Relaxed structures from a DFT study of interstitial Au in InSe (R3m)

They can include metastable forms and reference structures, such as a clean host or a free molecule. Learned potentials proposed many of the starting structures, and made any amorphous part.

A periodic cell (AuIn24Se24, charge +3), relaxed in r2SCAN+rVV10 with forces of up to 0.17 eV/Å left:
49
Lattice="-8.0384 2.3205 -8.4174 -2.0096 -8.1217 -8.4174 -10.048 1.1602 8.4174" pbc="T T T"
In -10.048 -5.812 -14.071
Se -10.015 -3.502 -12.771
Se -10.043 -5.794 -9.723
Se -6.073 -5.841 -9.73
Se -12.06 -2.295 -9.739
Se -8.086 -2.345 -9.743
In -4.022 -4.817 -8.516
In -16.078 -4.613 -8.461
In -12.028 -4.593 -8.452
In -6.19 -1.073 -8.507
In -8.051 -4.646 -8.439
In -10.076 -1.153 -8.436
In -16.079 -4.629 -5.661
In -14.084 -1.17 -5.663
In -4.026 -4.828 -5.604
In -8.056 -4.657 -5.635
In -12.036 -4.604 -5.647
In -10.077 -1.159 -5.631
In -6.186 -1.087 -5.597
In -12.073 2.269 -5.637
Se -4.013 -2.329 -4.472
Se -14.062 -5.757 -4.37
Se -10.061 -5.817 -4.371
Se -6.067 -5.847 -4.355
Se -16.087 -2.328 -4.376
Se -12.08 -2.308 -4.357
Se -14.076 1.129 -4.358
Se -10.038 1.158 -4.368
Se -8.08 -2.354 -4.341
Se -6.015 1.185 -4.35
Se -12.024 -4.654 -1.348
Se -8.043 -4.633 -1.33
Se -10.004 -1.171 -1.333
Se -6.02 -1.175 -1.324
Se -2.006 -1.165 -1.303
Se -16.067 2.359 -1.339
Se -12.042 2.389 -1.324
Se -14.058 -1.151 -1.222
In -11.894 0.108 -0.09
In -10.041 -3.484 -0.043
In -6.04 -3.487 -0.048
In -8.002 0.006 -0.046
In -4.028 -0.049 -0.022
Au -14.065 -1.166 1.359
In -10.042 -3.491 2.753
In -8.008 -0.006 2.762
In -11.894 0.085 2.815
Se -10.004 -1.19 4.057
In -10.05 1.16 8.38

A periodic cell (AuIn24Se24, charge -1), relaxed in r2SCAN+rVV10:
49
Lattice="-8.0384 2.3205 -8.4174 -2.0096 -8.1217 -8.4174 -10.048 1.1602 8.4174" pbc="T T T"
In -10.001 -5.802 -14.059
Se -9.959 -3.557 -12.681
Se -10.132 -5.841 -9.817
Se -6.051 -5.829 -9.777
Se -8.078 -2.284 -9.793
Se -12.066 -2.316 -9.719
In -12.051 -4.647 -8.456
In -8.104 -4.647 -8.501
In -10.038 -1.165 -8.451
In -16.106 -4.647 -8.426
Au -6.01 -3.502 -7.046
In -12.056 -4.639 -5.671
In -10.028 -1.172 -5.663
In -14.063 -1.145 -5.663
In -8.102 -4.676 -5.62
In -3.922 -4.675 -5.61
In -16.108 -4.647 -5.633
In -6.027 -1.096 -5.616
Se -14.066 -5.794 -4.401
Se -6.019 -5.833 -4.356
Se -16.057 -2.306 -4.389
Se -12.059 -2.315 -4.397
Se -14.064 1.176 -4.402
Se -10.037 1.157 -4.407
Se -10.141 -5.825 -4.308
Se -8.065 -2.31 -4.335
Se -3.979 -2.304 -4.333
Se -6.015 1.233 -4.259
Se -12.006 -4.696 -1.392
Se -14.013 -1.141 -1.37
Se -16.067 2.369 -1.361
Se -8.035 -4.642 -1.282
Se -10.052 -1.185 -1.284
Se -6.035 -1.162 -1.291
Se -1.996 -1.152 -1.285
Se -12.078 2.331 -1.276
In -14.02 -3.503 -0.076
In -16.072 0.022 -0.082
In -12.026 -6.957 -0.026
In -10.081 -3.515 -0.023
In -6.029 -3.479 -0.022
In -12.065 -0.006 -0.025
In -8.051 0.02 -0.034
In -4.019 0.019 -0.04
In -4.008 0.018 2.745
In -10.074 -3.51 2.774
In -12.062 -0.01 2.763
In -8.047 0.028 2.756
Se -10.036 -1.173 4.022

A periodic cell (AuIn24Se24, charge -3), relaxed in r2SCAN+rVV10:
49
Lattice="-8.0384 2.3205 -8.4174 -2.0096 -8.1217 -8.4174 -10.048 1.1602 8.4174" pbc="T T T"
In -10.105 -5.703 -14.069
Se -10.007 -3.505 -12.699
Se -6.158 -6.08 -10.286
Se -8.035 -2.345 -9.677
Se -10.003 -5.808 -9.637
Se -12.033 -2.359 -9.602
In -2.052 -8.097 -8.418
In -16.029 -4.662 -8.38
In -7.771 -4.742 -8.38
In -6.026 -1.26 -8.377
In -14.086 -1.216 -8.391
In -9.996 -1.204 -8.352
In -12.009 -4.713 -8.349
Au -5.568 -4.897 -6.66
In -3.008 -4.03 -6.198
In -16.102 -4.595 -5.608
In -11.958 -4.636 -5.581
In -8.683 -4.423 -5.585
In -6.001 -1.328 -5.6
In -14.037 -1.141 -5.621
In -9.989 -1.016 -5.58
In -18.066 -1.186 -5.545
Se -6.095 1.135 -4.518
Se -6.453 -5.61 -4.369
Se -11.992 -2.25 -4.371
Se -14.015 1.208 -4.436
Se -10.162 1.356 -4.406
Se -14.08 -5.598 -4.285
Se -15.998 -2.297 -4.296
Se -3.964 -2.241 -4.259
Se -8.06 -2.083 -4.173
Se -10.398 -5.999 -3.959
Se -14.054 -1.056 -1.391
Se -8.047 -4.681 -1.255
Se -12.046 -4.627 -1.284
Se -6.093 -1.206 -1.197
Se -2.01 -1.202 -1.246
Se -12.043 2.244 -1.18
Se -10.054 -1.169 -1.139
Se -16.074 2.281 -1.144
In -14.371 -3.552 -0.532
In -4.04 0.099 -0.102
In -10.079 -3.506 0.108
In -8.041 0.049 0.098
In -12.108 -0.163 0.183
In -4.086 0.302 2.708
In -8.064 0.084 2.889
In -12.042 0.183 2.935
Se -10.048 -1.174 4.093

A periodic cell (AuIn24Se24, charge -2, atomic moments summing to 0.5 μB), relaxed in r2SCAN+rVV10:
49
Lattice="-8.0384 2.3205 -8.4174 -2.0096 -8.1217 -8.4174 -10.048 1.1602 8.4174" pbc="T T T"
In -10.096 -5.7 -14.054
Se -10.005 -3.5 -12.676
Se -6.218 -6.029 -10.194
Se -8.037 -2.345 -9.67
Se -10.016 -5.799 -9.625
Se -12.063 -2.344 -9.639
In -2.061 -8.08 -8.409
In -12.023 -4.672 -8.362
In -7.832 -4.702 -8.389
In -16.059 -4.646 -8.377
In -14.103 -1.201 -8.398
In -10.031 -1.188 -8.389
In -6.027 -1.217 -8.397
Au -5.568 -4.909 -6.636
In -3 -4.045 -6.169
In -16.106 -4.617 -5.594
In -12.033 -4.615 -5.586
In -8.418 -4.539 -5.554
In -5.99 -1.289 -5.624
In -14.043 -1.143 -5.621
In -10.012 -1.051 -5.614
In -18.042 -1.191 -5.516
Se -6.101 1.126 -4.48
Se -12.001 -2.256 -4.362
Se -14.036 1.196 -4.407
Se -10.132 1.295 -4.404
Se -6.295 -5.702 -4.298
Se -14.077 -5.639 -4.26
Se -15.986 -2.32 -4.282
Se -3.989 -2.254 -4.259
Se -8.062 -2.189 -4.267
Se -10.265 -5.892 -4.113
Se -14.054 -1.035 -1.383
Se -12.064 -4.615 -1.291
Se -2.021 -1.179 -1.255
Se -8.088 -4.657 -1.231
Se -6.108 -1.203 -1.23
Se -16.094 2.317 -1.176
Se -12.048 2.289 -1.187
Se -10.081 -1.158 -1.149
In -14.358 -3.514 -0.503
In -4.063 0.067 -0.09
In -10.12 -3.477 0.128
In -8.055 0.03 0.074
In -12.11 -0.082 0.162
In -4.074 0.216 2.728
In -8.064 0.046 2.859
In -12.064 0.149 2.937
Se -10.046 -1.155 4.11

A periodic cell (AuIn24Se24, atomic moments summing to 0.6 μB), relaxed in r2SCAN+rVV10:
49
Lattice="-8.0384 2.3205 -8.4174 -2.0096 -8.1217 -8.4174 -10.048 1.1602 8.4174" pbc="T T T"
In -10.037 -5.818 -14.067
Se -9.993 -3.524 -12.758
Se -10.094 -5.825 -9.763
Se -6.057 -5.848 -9.821
Se -8.092 -2.287 -9.827
Se -12.064 -2.319 -9.719
In -12.069 -4.642 -8.454
In -8.065 -4.631 -8.541
In -10.044 -1.162 -8.456
In -16.071 -4.633 -8.424
Au -6.018 -3.504 -7.047
In -12.061 -4.633 -5.672
In -10.036 -1.168 -5.665
In -14.065 -1.15 -5.659
In -16.069 -4.633 -5.638
In -8.056 -4.643 -5.551
In -3.983 -4.64 -5.559
In -6.029 -1.162 -5.56
Se -14.051 -5.793 -4.381
Se -10.098 -5.831 -4.354
Se -16.061 -2.311 -4.37
Se -12.056 -2.318 -4.394
Se -14.06 1.172 -4.395
Se -10.052 1.155 -4.395
Se -6.018 -5.849 -4.298
Se -8.088 -2.293 -4.281
Se -3.961 -2.293 -4.282
Se -6.013 1.195 -4.333
Se -14.009 -1.127 -1.411
Se -12.021 -4.678 -1.329
Se -8.043 -4.642 -1.297
Se -10.055 -1.169 -1.3
Se -6.033 -1.172 -1.308
Se -2.01 -1.157 -1.303
Se -12.071 2.318 -1.293
Se -16.068 2.358 -1.311
In -14.064 -3.479 -0.139
In -16.075 -0.015 -0.13
In -10.051 -3.484 -0.02
In -6.033 -3.484 -0.025
In -12.064 -0.005 -0.023
In -8.043 -0.008 -0.04
In -4.027 0.008 -0.045
In -0.005 -0.013 -0.016
In -8.04 -0.007 2.744
In -4.015 0.017 2.746
In -10.038 -3.485 2.767
In -12.058 0 2.767
Se -10.037 -1.162 4.033

A periodic cell (AuIn24Se24, charge +2, atomic moments summing to 0.7 μB), relaxed in r2SCAN+rVV10 with forces of up to 0.10 eV/Å left:
49
Lattice="-8.0384 2.3205 -8.4174 -2.0096 -8.1217 -8.4174 -10.048 1.1602 8.4174" pbc="T T T"
In -10.041 -5.805 -14.073
Se -10.005 -3.501 -12.76
Se -8.094 -2.348 -9.759
Se -10.053 -5.798 -9.715
Se -6.08 -5.837 -9.741
Se -12.06 -2.294 -9.743
In -4.024 -4.84 -8.494
In -16.08 -4.623 -8.454
In -12.043 -4.595 -8.451
In -6.21 -1.073 -8.488
In -8.053 -4.642 -8.438
In -10.071 -1.157 -8.437
In -16.076 -4.636 -5.662
In -12.045 -4.606 -5.652
In -14.075 -1.167 -5.667
In -4.021 -4.849 -5.619
In -8.052 -4.654 -5.646
In -10.072 -1.161 -5.638
In -6.199 -1.084 -5.616
In -12.071 2.285 -5.643
Se -4.007 -2.329 -4.474
Se -14.06 -5.754 -4.355
Se -10.059 -5.813 -4.382
Se -16.079 -2.326 -4.381
Se -12.076 -2.308 -4.355
Se -14.067 1.131 -4.358
Se -10.035 1.162 -4.375
Se -6.07 -5.838 -4.346
Se -8.081 -2.354 -4.336
Se -6.015 1.185 -4.348
Se -12.021 -4.655 -1.352
Se -8.046 -4.636 -1.315
Se -10.006 -1.176 -1.341
Se -6.021 -1.175 -1.326
Se -2.008 -1.162 -1.299
Se -16.068 2.354 -1.345
Se -12.049 2.385 -1.335
Se -14.065 -1.158 -1.215
In -11.887 0.111 -0.076
In -10.046 -3.48 -0.034
In -6.036 -3.485 -0.041
In -8.009 -0.003 -0.04
In -4.032 -0.037 -0.021
Au -14.064 -1.167 1.361
In -10.041 -3.484 2.755
In -8.005 -0.01 2.76
In -11.879 0.097 2.796
Se -9.998 -1.184 4.067
In -10.042 1.161 8.38

A periodic cell (AuIn24Se24, charge +1), relaxed in r2SCAN+rVV10:
49
Lattice="-8.0384 2.3205 -8.4174 -2.0096 -8.1217 -8.4174 -10.048 1.1602 8.4174" pbc="T T T"
In -10.061 -5.775 -14.045
Se -10.029 -3.432 -12.813
Se -10.027 -5.758 -9.753
Se -6.029 -5.778 -9.689
Se -12.049 -2.314 -9.677
Se -8.041 -2.304 -9.672
In -16.055 -4.587 -8.464
In -2.018 -8.092 -8.399
In -12.015 -4.636 -8.428
In -8.048 -4.634 -8.419
In -10.054 -1.106 -8.435
In -16.047 -4.606 -5.692
In -12.007 -4.63 -5.65
In -14.056 -1.13 -5.664
In -10.034 -1.099 -5.664
In -8.034 -4.636 -5.642
In -4.011 -4.466 -5.484
In -5.901 -1.183 -5.487
Se -5.998 -5.781 -4.393
Se -14.044 -5.721 -4.354
Se -16.069 -2.303 -4.402
Se -12.025 -2.295 -4.408
Se -8.021 -2.292 -4.421
Se -14.054 1.208 -4.415
Se -5.99 1.204 -4.404
Se -10.025 -5.764 -4.322
Se -10.031 1.184 -4.336
Se -4.069 -2.316 -3.857
Se -14.129 -1.172 -1.775
Se -12.033 2.414 -1.356
Se -12.051 -4.609 -1.265
Se -8.03 -4.597 -1.326
Se -9.989 -1.14 -1.326
Se -6.041 -1.107 -1.262
Se -1.977 -1.118 -1.304
Se -16.074 2.366 -1.27
In -12.129 0 -0.402
In -14.068 -3.346 -0.17
In -15.985 -0.014 -0.192
In -6.032 -3.45 -0.026
In -10.025 -3.449 -0.027
In -3.995 0.011 -0.018
In -8.037 0.084 -0.01
Au -13.894 -1.003 1.343
In -10.028 -3.453 2.743
In -3.976 0.012 2.757
In -8.028 0.079 2.764
In -12.145 -0.026 3.125
Se -9.989 -1.152 4.056

A periodic cell (AuIn24Se24, charge +1), relaxed in r2SCAN+rVV10:
49
Lattice="-8.0384 2.3205 -8.4174 -2.0096 -8.1217 -8.4174 -10.048 1.1602 8.4174" pbc="T T T"
In -10.025 -5.73 -14.092
Se -9.99 -3.46 -12.718
Se -11.997 -2.301 -9.87
Se -10.029 -5.757 -9.725
Se -5.998 -5.704 -9.731
Se -8.015 -2.273 -9.729
In -16.076 -4.681 -8.55
In -12.057 -4.57 -8.507
In -10.064 -1.129 -8.492
In -8.028 -4.586 -8.442
In -4.016 -4.823 -8.255
In -6.241 -0.992 -8.27
In -13.858 -1.035 -5.933
In -16.076 -4.862 -5.773
In -12.065 -4.602 -5.712
In -8.05 -4.606 -5.654
In -10.029 -1.13 -5.694
In -4.042 -4.686 -5.493
In -6.12 -1.096 -5.504
Se -16.058 -2.283 -5.005
Se -10.044 1.212 -4.452
Se -10.074 -5.8 -4.439
Se -14.044 -5.743 -4.36
Se -12.07 -2.278 -4.445
Se -4.003 -2.267 -4.415
Se -14.061 1.124 -4.445
Se -6.104 -5.803 -4.31
Se -8.108 -2.322 -4.305
Se -6.034 1.258 -4.313
Au -15.089 -1.711 -2.867
Se -6.015 -1.064 -1.451
Se -12.121 -4.595 -1.361
Se -10.027 -1.103 -1.416
Se -16.115 2.323 -1.365
Se -12.021 2.363 -1.415
Se -8.071 -4.629 -1.31
Se -2.009 -1.11 -1.309
Se -14.113 -1.133 -0.734
In -5.965 -3.409 -0.264
In -12.047 -6.904 -0.058
In -10.105 -3.415 -0.134
In -8.01 0.016 -0.089
In -4.045 0.057 -0.084
In -11.843 0.159 -0.01
In -10.255 -3.319 2.643
In -8.026 -0.003 2.706
In -4.043 0.058 2.719
In -12.012 0.065 2.785
Se -10.021 -1.121 4.052

A periodic cell (AuIn24Se24, atomic moments summing to 0.7 μB), relaxed in r2SCAN+rVV10:
49
Lattice="-8.0384 2.3205 -8.4174 -2.0096 -8.1217 -8.4174 -10.048 1.1602 8.4174" pbc="T T T"
In -10.042 -5.875 -14.138
Se -10.097 -3.548 -12.892
Se -8.081 -2.387 -10.466
Se -10.069 -5.821 -9.721
Se -6.047 -5.824 -9.711
Se -12.083 -2.37 -9.723
In -9.877 -1.283 -8.774
In -8.058 -4.44 -8.695
In -16.077 -4.729 -8.44
In -12.076 -4.68 -8.435
Au -7.997 -2.229 -7.065
In -16.056 -4.73 -5.67
In -12.065 -4.688 -5.651
In -4.055 -4.657 -5.709
In -14.04 -1.175 -5.687
In -12.067 2.288 -5.641
In -8.058 -4.425 -5.425
In -9.869 -1.294 -5.354
In -6.223 -1.305 -5.264
Se -16.047 -2.373 -4.467
Se -10.036 -5.834 -4.394
Se -6.043 -5.815 -4.415
Se -12.072 -2.368 -4.39
Se -3.99 -2.379 -4.361
Se -14.065 1.119 -4.376
Se -10.03 1.152 -4.383
Se -6.032 1.166 -4.361
Se -14.06 -5.825 -4.336
Se -8.082 -2.388 -3.634
Se -14.061 -1.175 -1.351
Se -16.075 2.335 -1.392
Se -12.068 -4.649 -1.315
Se -5.986 -1.162 -1.281
Se -2.025 -1.156 -1.317
Se -12.055 2.308 -1.34
Se -8.05 -4.707 -1.232
Se -10.092 -1.154 -1.235
In -16.284 -0.105 -0.429
In -14.086 -3.478 -0.062
In -10.072 -3.507 -0.016
In -6.024 -3.493 -0.037
In -12.118 0.026 -0.02
In -8.023 -0.017 -0.04
In -4.012 -0.007 0.009
In -12.103 0.022 2.748
In -8 -0.018 2.729
In -10.064 -3.516 2.758
Se -10.053 -1.146 3.945
In -10.037 1.13 8.34

A periodic cell (AuIn24Se24, charge -1), relaxed in r2SCAN+rVV10:
49
Lattice="-8.0384 2.3205 -8.4174 -2.0096 -8.1217 -8.4174 -10.048 1.1602 8.4174" pbc="T T T"
In -10.089 -5.785 -14.093
Se -10.019 -3.472 -12.819
Se -10.105 -5.727 -9.674
Se -6.032 -5.747 -9.694
Se -12.016 -2.311 -9.734
Se -8.048 -2.295 -9.673
In -8.072 -4.628 -8.424
In -10.065 -1.143 -8.387
In -16.069 -4.608 -8.334
In -12.114 -4.541 -8.267
Au -14.046 0.102 -6.373
In -14.01 -2.605 -6.223
In -3.969 -4.611 -5.666
In -16.197 -4.763 -5.552
In -8.007 -4.669 -5.631
In -17.977 -1.223 -5.64
In -10.125 -1.204 -5.603
In -6.056 -1.183 -5.645
In -11.843 -4.786 -5.509
Se -14.041 -5.853 -4.377
Se -5.948 -5.747 -4.371
Se -8.044 -2.347 -4.376
Se -4.007 -2.303 -4.379
Se -10.056 1.16 -4.386
Se -16.055 -2.414 -4.338
Se -12.006 -2.435 -4.296
Se -6.179 1.105 -4.334
Se -9.87 -5.93 -4.238
Se -13.981 1.271 -4.133
Se -6.018 -0.895 -1.531
Se -8.064 -4.652 -1.319
Se -12.054 -4.618 -1.281
Se -14.052 -1.128 -1.287
Se -10.01 -1.133 -1.251
Se -16.085 2.333 -1.264
Se -2.045 -1.146 -1.246
Se -12.043 2.368 -1.189
In -6.032 -3.264 -0.359
In -12.07 -6.944 -0.026
In -10.027 -3.468 -0.005
In -14.063 -3.446 -0.023
In -16.072 0.02 -0.008
In -12.042 0.01 0.002
In -4.07 0.04 0.006
In -7.989 0.068 -0.01
In -7.932 -0.067 2.811
In -12.013 -0.035 2.776
In -4.041 0.018 2.822
Se -9.992 -1.203 4.027

A periodic cell (AuIn24Se24, charge +1), relaxed in r2SCAN+rVV10:
49
Lattice="-8.0384 2.3205 -8.4174 -2.0096 -8.1217 -8.4174 -10.048 1.1602 8.4174" pbc="T T T"
In -10.004 -5.75 -14.107
Se -9.996 -3.467 -12.782
Se -9.969 -5.787 -9.753
Se -12.005 -2.253 -9.79
Se -7.976 -2.284 -9.786
Se -6.004 -5.762 -9.715
In -12.11 -4.659 -8.793
In -15.949 -4.663 -8.648
In -7.998 -4.567 -8.463
In -9.971 -1.167 -8.471
Au -13.921 -5.693 -7.084
In -7.985 -4.569 -5.691
In -3.938 -4.637 -5.694
In -9.953 -1.16 -5.696
In -5.99 -1.162 -5.667
In -13.997 -1.134 -5.721
In -15.924 -4.669 -5.491
In -12.095 -4.672 -5.38
Se -5.978 -5.764 -4.453
Se -9.955 -5.799 -4.411
Se -16.001 -2.28 -4.429
Se -11.989 -2.26 -4.403
Se -7.98 -2.295 -4.353
Se -3.957 -2.311 -4.417
Se -14.018 1.168 -4.428
Se -9.983 1.169 -4.441
Se -5.983 1.179 -4.438
Se -14.05 -5.793 -3.899
Se -12.072 2.323 -1.819
Se -5.986 -1.126 -1.363
Se -11.988 -4.604 -1.338
Se -8.004 -4.598 -1.297
Se -1.963 -1.158 -1.293
Se -14.039 -1.146 -1.304
Se -10.009 -1.138 -1.3
Se -16.05 2.335 -1.285
In -12.029 0.139 -0.229
In -14.006 -3.48 -0.052
In -5.971 -3.433 -0.075
In -7.979 0.016 -0.058
In -3.989 0.018 -0.062
In -12.031 -6.908 -0.044
In -10.026 -3.456 -0.012
In -16.052 0.007 -0.027
In -7.974 0.011 2.711
In -3.97 0.017 2.717
In -10.027 -3.465 2.76
In -12.011 0.155 2.92
Se -9.987 -1.122 3.993

A periodic cell (AuIn24Se24, charge -1), relaxed in r2SCAN+rVV10 with forces of up to 0.17 eV/Å left:
49
Lattice="-8.0384 2.3205 -8.4174 -2.0096 -8.1217 -8.4174 -10.048 1.1602 8.4174" pbc="T T T"
In -9.99 -5.869 -14.191
Se -10.004 -3.564 -12.824
Se -8.154 -2.311 -9.886
Se -12.231 -2.418 -9.819
Se -10.094 -5.821 -9.741
Se -6.029 -5.748 -9.721
In -8.083 -4.547 -8.552
In -10.213 -1.223 -8.632
In -16.18 -4.757 -8.491
In -12.105 -4.676 -8.452
In -7.173 -0.574 -7.949
In -9.965 -1.173 -5.852
In -8.017 -4.623 -5.766
In -16.082 -4.679 -5.704
In -12.061 -4.65 -5.676
In -3.945 -4.629 -5.655
In -14.022 -1.168 -5.694
In -5.779 -1.229 -5.226
Se -10.009 -5.785 -4.451
Se -6.021 -5.807 -4.48
Se -11.998 -2.312 -4.46
Se -10.015 1.116 -4.523
Se -14.069 -5.846 -4.439
Se -8.041 -2.353 -4.41
Se -16.025 -2.342 -4.439
Se -14.034 1.156 -4.424
Se -6.005 1.223 -4.302
Se -3.732 -2.517 -4.058
Se -14.002 -1.181 -1.49
Se -12.081 -4.532 -1.372
Se -16.154 2.355 -1.42
Se -8.088 -4.695 -1.291
Se -9.976 -1.193 -1.329
Se -6.034 -1.176 -1.33
Se -2.03 -1.109 -1.315
Se -12.084 2.29 -1.328
In -12.051 -6.836 -0.128
In -6.092 -3.511 -0.054
In -14.073 -3.38 -0.053
In -12.021 -0.049 -0.138
In -4.043 0.037 -0.076
In -10.063 -3.499 -0.026
In -8.017 0.004 -0.04
Au -14.724 -0.448 0.855
In -12.117 -0.072 2.713
In -8.012 -0.002 2.733
In -4.009 -0.011 2.692
In -10.038 -3.511 2.762
Se -10.007 -1.167 3.974

A periodic cell (AuIn24Se24, charge -1), relaxed in r2SCAN+rVV10 with forces of up to 0.20 eV/Å left:
49
Lattice="-8.0384 2.3205 -8.4174 -2.0096 -8.1217 -8.4174 -10.048 1.1602 8.4174" pbc="T T T"
In -10.054 -5.708 -14.041
Se -9.957 -3.476 -12.702
Se -6.296 -5.97 -9.974
Se -10.139 -5.831 -9.659
Se -8.05 -2.364 -9.661
Se -12.1 -2.35 -9.677
In -4.266 -4.728 -8.79
In -2.063 -8.108 -8.394
In -16.103 -4.665 -8.366
In -12.141 -4.67 -8.395
In -8.061 -4.72 -8.42
In -14.131 -1.213 -8.41
In -10.076 -1.19 -8.427
In -6.041 -1.201 -8.395
Au -5.237 -5.199 -6.401
In -2.81 -3.967 -6.192
In -9.99 -1.112 -5.656
In -16.078 -4.659 -5.573
In -8.061 -4.665 -5.598
In -12.077 -4.587 -5.615
In -14.016 -1.174 -5.629
In -5.942 -1.24 -5.623
In -17.907 -1.227 -5.474
Se -10.098 -5.794 -4.358
Se -11.971 -2.267 -4.357
Se -8.021 -2.322 -4.381
Se -14.065 1.132 -4.357
Se -6.075 1.119 -4.412
Se -10.05 1.2 -4.388
Se -3.948 -2.261 -4.294
Se -6.196 -5.869 -4.155
Se -14.032 -5.646 -4.203
Se -15.905 -2.381 -4.237
Se -12.067 -4.646 -1.279
Se -6.106 -1.224 -1.266
Se -14.074 -1.108 -1.319
Se -8.126 -4.675 -1.214
Se -10.104 -1.2 -1.173
Se -2.052 -1.166 -1.241
Se -16.117 2.308 -1.21
Se -12.117 2.259 -1.218
In -8.076 -0.024 0.026
In -4.103 -0.007 -0.009
In -10.143 -3.48 0.167
In -12.102 -0.079 0.151
In -8.024 0 2.803
In -4.046 0.052 2.807
In -12.019 0.183 2.931
Se -10.005 -1.144 4.1

A periodic cell (AuIn24Se24, charge +1), relaxed in r2SCAN+rVV10 with forces of up to 0.18 eV/Å left:
49
Lattice="-8.0384 2.3205 -8.4174 -2.0096 -8.1217 -8.4174 -10.048 1.1602 8.4174" pbc="T T T"
In -10.015 -5.791 -14.078
Se -9.994 -3.499 -12.741
Se -6.088 -5.828 -9.764
Se -8.108 -2.353 -9.783
Se -12.067 -2.297 -9.751
Se -10.069 -5.808 -9.698
In -4.026 -4.886 -8.472
In -12.073 -4.602 -8.454
In -6.253 -1.065 -8.471
In -16.079 -4.653 -8.445
In -8.055 -4.64 -8.443
In -10.073 -1.171 -8.436
In -16.066 -4.651 -5.659
In -12.056 -4.602 -5.658
In -8.043 -4.637 -5.659
In -14.061 -1.157 -5.676
In -4.017 -4.89 -5.636
In -10.066 -1.168 -5.641
In -6.234 -1.062 -5.634
Se -4.004 -2.326 -4.515
Se -10.053 -5.807 -4.406
Se -16.068 -2.321 -4.4
Se -12.074 -2.303 -4.352
Se -14.055 1.138 -4.358
Se -10.025 1.172 -4.399
Se -6.076 -5.817 -4.328
Se -14.049 -5.747 -4.33
Se -8.082 -2.351 -4.318
Se -6.011 1.19 -4.333
Se -12.015 -4.66 -1.363
Se -10.012 -1.187 -1.356
Se -16.063 2.346 -1.364
Se -12.059 2.369 -1.357
Se -8.053 -4.651 -1.29
Se -6.019 -1.173 -1.33
Se -2.013 -1.161 -1.279
Se -14.072 -1.166 -1.168
In -11.859 0.119 -0.051
In -10.055 -3.48 -0.024
In -6.034 -3.482 -0.04
In -8.021 -0.024 -0.037
In -4.041 -0.012 -0.02
Au -14.068 -1.17 1.365
In -10.045 -3.469 2.762
In -8.006 -0.02 2.757
In -4.03 -0.005 2.773
In -11.847 0.118 2.785
Se -9.988 -1.177 4.091
In -10.022 1.16 8.375

A periodic cell (AuIn24Se24, charge +1), relaxed in r2SCAN+rVV10:
49
Lattice="-8.0384 2.3205 -8.4174 -2.0096 -8.1217 -8.4174 -10.048 1.1602 8.4174" pbc="T T T"
In -10.08 -5.838 -14.081
Se -10.029 -3.492 -12.859
Se -6.065 -5.873 -9.888
Se -8.111 -2.279 -9.866
Se -10.055 -5.807 -9.697
Se -12.057 -2.324 -9.708
In -8.012 -4.61 -8.61
In -16.049 -4.627 -8.426
In -12.079 -4.637 -8.444
In -10.049 -1.162 -8.445
In -8.068 2.296 -8.424
Au -6.021 -3.502 -7.054
In -16.032 -4.627 -5.651
In -12.062 -4.632 -5.672
In -14.06 -1.166 -5.657
In -10.043 -1.164 -5.654
In -7.999 -4.609 -5.471
In -4.057 -4.61 -5.479
In -6.031 -1.218 -5.499
Se -14.036 -5.799 -4.375
Se -10.047 -5.826 -4.414
Se -16.07 -2.318 -4.373
Se -12.047 -2.329 -4.391
Se -14.054 1.158 -4.397
Se -10.065 1.153 -4.379
Se -6.014 1.161 -4.422
Se -6.02 -5.871 -4.229
Se -8.102 -2.276 -4.227
Se -3.949 -2.278 -4.229
Se -14.003 -1.115 -1.459
Se -12.047 -4.65 -1.253
Se -8.052 -4.645 -1.302
Se -10.06 -1.151 -1.303
Se -6.028 -1.176 -1.301
Se -2.021 -1.159 -1.291
Se -16.07 2.335 -1.265
Se -12.062 2.306 -1.288
In -14.126 -3.46 -0.229
In -16.078 -0.05 -0.201
In -10.026 -3.455 -0.018
In -6.036 -3.492 -0.026
In -12.069 -0.01 -0.018
In -8.037 -0.029 -0.038
In -4.034 0.013 -0.038
In -8.021 -0.032 2.731
In -10.011 -3.453 2.753
In -12.059 0.002 2.769
In -4.021 0.018 2.755
Se -10.031 -1.142 4.028

A periodic cell (AuIn24Se24, charge -1), relaxed in r2SCAN+rVV10 with forces of up to 0.16 eV/Å left:
49
Lattice="-8.0384 2.3205 -8.4174 -2.0096 -8.1217 -8.4174 -10.048 1.1602 8.4174" pbc="T T T"
In -10.075 -5.701 -14.022
Se -9.986 -3.48 -12.67
Se -6.304 -5.961 -10.038
Se -12.109 -2.312 -9.682
Se -10.101 -5.788 -9.625
Se -8.043 -2.353 -9.647
In -2.088 -8.067 -8.377
In -7.973 -4.697 -8.37
In -16.109 -4.623 -8.377
In -12.124 -4.632 -8.406
In -10.076 -1.169 -8.433
In -6.039 -1.157 -8.419
Au -5.438 -4.989 -6.546
In -2.911 -4.008 -6.165
In -10.026 -1.092 -5.663
In -16.098 -4.64 -5.588
In -12.1 -4.573 -5.63
In -5.957 -1.249 -5.65
In -14.041 -1.147 -5.63
In -8.123 -4.646 -5.516
In -17.968 -1.212 -5.474
Se -12 -2.256 -4.361
Se -8.049 -2.28 -4.374
Se -6.087 1.118 -4.434
Se -14.071 1.174 -4.375
Se -10.085 1.216 -4.389
Se -10.146 -5.8 -4.333
Se -15.939 -2.358 -4.252
Se -3.979 -2.245 -4.277
Se -6.14 -5.814 -4.205
Se -14.052 -5.652 -4.236
Se -14.07 -1.023 -1.376
Se -12.096 -4.608 -1.275
Se -6.115 -1.19 -1.261
Se -8.145 -4.631 -1.216
Se -10.123 -1.163 -1.171
Se -2.048 -1.149 -1.249
Se -12.113 2.313 -1.231
Se -16.138 2.363 -1.208
In -14.349 -3.474 -0.461
In -6.103 -3.498 0.007
In -8.09 0.008 0.026
In -4.096 0.034 -0.034
In -12.116 -0.016 0.132
In -10.169 -3.446 0.167
In -8.055 0.004 2.798
In -4.056 0.104 2.785
In -12.051 0.157 2.917
Se -10.031 -1.135 4.107
